First-principles data

Formula  Space group  System  Theory  Remark  Volume [Å³/atom]  experiment
CuAu-ordered copper gallium telluride  -  -  mBEEF  -  27.0  -
LiYPtSi  F-43m  -  LDA  -  15.9  -
NbTiZnIn  P4mm  -  PBEsol  -  16.9  -
W$_{2}$Mo$_{2}$Te$_{3}$S$_{3}$Se$_{2}$  #6  -  rVV10  doubtful: it relaxed to a cell whose proportions differ from the given one's by over 8%  22.3  -
SrAg$_{2}$Ga  #166  uniaxially strained by +0.8% along [1$\bar{1}$00]  PBEsol  -  23.7  -
ScGaN2  P2/m  -  PET-MAD-S 1.6 (machine-learned potential)  -  10.4  -
Ti2Co2Ag  Immm  -  PET-OMat-S (machine-learned potential)  -  14.4  -
VB$_{3}$  #12  -  HSE06  -  7.6  -
TiSeTe  P-3m1  -  rVV10  -  25.6  -
Cs$_{2}$H$_{2}$STe  #6  -  HSE06  -  37.3  -
Nb$_{2}$VIr  #40  -  PBEsol  -  15.6  -
CuAlSTe  #24  -  optPBE-vdW  -  23.5  -
Y2C3N6  C2/m  -1.5% biaxial strain in the (001) plane  HISS  -  12.3  -
BaSr$_{2}$Au$_{3}$O$_{6}$  #12  -  HSE06  -  21.1  -
magnesium hafnate (MgHfO$_{3}$)  #12  -  r2SCAN+D3(BJ)  -  12.4  -
PbSn$_{3}$Se$_{2}$S$_{2}$  #65  -  PET-OMat-S (machine-learned potential)  -  27.0  -
InGa$_{6}$AlN$_{8}$  #111  -  r2SCAN+SOC  -  11.7  -
KAlSi  #194  -  LDA  -  26.6  -
Cs$_{2}$CaMgAs$_{2}$  #115  -  r²SCAN  -  34.0  -
Cu$_{2}$Al$_{3}$GaO$_{8}$  #166  -  r²SCAN  doubtful: the cell's symmetry or starting geometry may have kept it from a lower structure  9.6  -
LiAgIn2Se3S  P1  -  HSE12s  -  26.3  -
Sr$_{2}$CrWO$_{6}$ double perovskite  #87  -  HSE06  -  12.0  -
hexagonal potassium antimonide  -  -  MS1  -  44.2  volume 42.02 Å³/atom (diffraction)
TaCu  P-6m2  -  vdW-DF  -  16.0  -